Simulation summary

DFT (r2SCAN) gives C15 ScAl2 a lowest optical phonon at the zone centre (negative if imaginary) of 175.6 cm⁻¹.
MACE-MPA-0 (machine-learned potential) gives orthorhombic CrTa2CN2 in Imm2 a lowest optical phonon at the zone centre (negative if imaginary) of 55.87 cm⁻¹.
Stillinger-Weber (force field) gives a sheet of MoSe2 (-3% biaxial strain in its plane) a lowest optical phonon at the zone centre (negative if imaginary) of 167.0 cm⁻¹.
PET-OMAD-S+D3(BJ) (machine-learned potential) predicts that trigonal HgMg2SeTe2 in P3m1 (+1.2% biaxial strain in the (0001) plane) has a lowest optical phonon at the zone centre (negative if imaginary) of 19.25 cm⁻¹.
MACE-MPA-0 (machine-learned potential) predicts that delafossite AuAlO2 in R-3m has a lowest optical phonon at the zone centre (negative if imaginary) of -70.56 cm⁻¹.
MACE-MPA-0 (machine-learned potential) gives tetragonal Pb2TiZrO6 (lead titanium zirconium oxide) in P4/mmm a lowest optical phonon at the zone centre (negative if imaginary) of -214.5 cm⁻¹.
MACE-MPA-0 (machine-learned potential) gives hexagonal ordered Si0.5Ge0.5 in P-6m2 (-1.5% biaxial strain in the (10-10) plane, other dimensions held) a lowest optical phonon at the zone centre (negative if imaginary) of 90.48 cm⁻¹.
DFT (PBE) gives anti-CdI2-type Ta2C (+1% biaxial strain in the (0001) plane) a lowest optical phonon at the zone centre (negative if imaginary) of 121.2 cm⁻¹.
DFT (PBE) predicts that tetragonal ordered Mg0.5Cd0.5Te in I-42d has a lowest optical phonon at the zone centre (negative if imaginary) of 42.41 cm⁻¹, a mean electronic relative permittivity of 6.800 and a long-wavelength refractive index (mean over directions) of 2.608.
PET-MAD-S 1.6 (machine-learned potential) gives orthorhombic ordered Sn0.5Ge0.5O2 in Cmmm (+1.5% uniaxial strain along [010], other dimensions held) a lowest optical phonon at the zone centre (negative if imaginary) of 140.4 cm⁻¹.
CHGNet 0.3.0 (machine-learned potential) gives CrMoO6 in P4/mmm a lowest optical phonon at the zone centre (negative if imaginary) of -256.8 cm⁻¹.
DFT (r2SCAN) gives a sheet of NbS2 (niobium sulfide) a lowest optical phonon at the zone centre (negative if imaginary) of 189.7 cm⁻¹.
DFT (PBEsol) predicts that wurtzite GaP in P6_3mc has a lowest optical phonon at the zone centre (negative if imaginary) of 73.86 cm⁻¹.
PBE+D3(BJ) predicts that hexagonal GaS (gallium sulfide) in P-6m2 (on the lattice of GaSe) has a lowest optical phonon at the zone centre (negative if imaginary) of 14.43 cm⁻¹.
DFT (LDA) gives petedunnite (CaZnSi2O6) a lowest optical phonon at the zone centre (negative if imaginary) of 111.4 cm⁻¹, a mean electronic relative permittivity of 3.303 and a long-wavelength refractive index (mean over directions) of 1.817. When it is measured, the refractive index is 1.72 (powder, at 589 nm, middle principal value, optical microscopy).
PBE+D4 predicts that trigonal MgZn2O3 (magnesium zinc oxide) in P-3m1 has a lowest optical phonon at the zone centre (negative if imaginary) of 114.0 cm⁻¹ and a mean electronic relative permittivity of 4.508.